DFT results

body-centered tetragonal In by PET-OMAD-S (machine-learned potential) (remark: doubtful) => volume 25.6 Å³/atom; vs experimental value: volume = 26.14 Å³/atom (diffraction)
Al2O3 in R3m, Zn_Al defect (6-fold site), on 1 of 14 sublattice sites by WC => calculated widest gap near the Fermi level 4.114 eV, calculated gap between filled and empty levels 0.000 eV; vs experimental value: undoped Al2O3 (phase not stated): band gap = 8.8 eV
ordered Sc0.75Al0.25N (010) in C2/m, 4.7 Å thick by PBE => surface energy 2.78 J/m2
GeSnSSe in R3m, (11-20) surface, 4.0 Å film by HSE06@PBE => calculated band gap 1.69 eV
Cd3HgSTe3 in R3m by Stillinger-Weber (force field) => volume 31.5 Å³/atom
Al3Mg in Cmmm, V_Al[0] defect (next to 8 Al and 4 Mg), aluminum-rich, 32 atoms/cell by PET-MAD-S 1.6 (machine-learned potential) => formation energy 0.77 eV
α-N4Si3 in P31c, S_N defect (site 2 of 4), on 1 of 16 sublattice sites by revPBE => calculated widest gap near the Fermi level 3.202 eV, calculated gap between filled and empty levels 0.000 eV; vs experimental value: undoped N4Si3 (P31c): optical gap = 5.6 eV (powder, diffuse reflectance edge)
HfTiGa2As2 in C2, (100) surface, 6.7 Å film by PBEsol => work function 4.32 eV
Si4TaW in Cmmm by PBE => density of states within about 0.2 eV of the Fermi level 0.232 states/eV per atom
ZrTi7N4 in Amm2, (010) surface, 7.0 Å film by revPBE => density of states within about 0.2 eV of the Fermi level 0.889 states/eV per atom
ordered Sb2Se0.5Te2.5 in P2/m, Cl_Se defect, on 1 of 4 sublattice sites by MACE-MPA-0+D3(BJ) (machine-learned potential) => substitution energy -0.46 eV
Ge3SSeTe in Cm, Ag_Ge defect (next to 3 Se and 3 Te), -1.5% biaxial strain in the (11-20) plane, 1/12 doping by PBE => substitution energy 0.36 eV
Ag2CuS2TaTe2 in Cmm2 by LDA => volume 25.2 Å³/atom
AlTi (11-20) in P-6m2, 5.8 Å thick by PBE => surface energy 1.46 J/m2
ZrTiCo2Sb2 in P-4m2 by AM05 (remark: doubtful: it includes the strain energy of another functional's geometry) => energy of mixing from TiCoSb and ZrCoSb in the F-43m structure 18.10 meV/atom
Pb3STe2 (100) in I4/mmm, 11.1 Å thick by PBE => ionization energy 4.41 eV